Calculated properties

[r²SCAN] K2HgTe4 (I-42d): total magnetic moment per atom = 0.00 μ_B/atom
[r²SCAN] Cr2Se4V (No. 10) (remark: the magnetic order is undecided): maximum on-site magnetic moment = 3.17 Bohr magnetons, volume magnetization μ0M = 0.00 T, absolute spin polarisation at the Fermi level = 0.0 %, energetic preference for ferromagnetism over the lowest-lying alternative ordering = -1 meV per magnetic atom
[r²SCAN+U] F6MnPb (No. 166): theoretical density = 6.14 g cm⁻³
[r²SCAN] Ag3Sb (No. 123): formation energy per atom = 0.08 eV per atom [experimental value: Ag3Sb (Pmm2): formation enthalpy -0.5199 kJ/mol (powder, EMF)]
[r²SCAN] Ca5Ag3 (I4/mcm): mean atomic volume = 29.6 Å3/atom [experimental value: volume 30.32 Å³/atom (diffraction)]
[HSE06] O12Ra4Si3Ti (No. 1): computed energy band gap = 5.40 eV
[HSE06] O6PdRa2Te (No. 225): computed energy band gap = 1.43 eV
[PBEsol] OZr2 (No. 164): mean atomic volume = 15.7 Å3/atom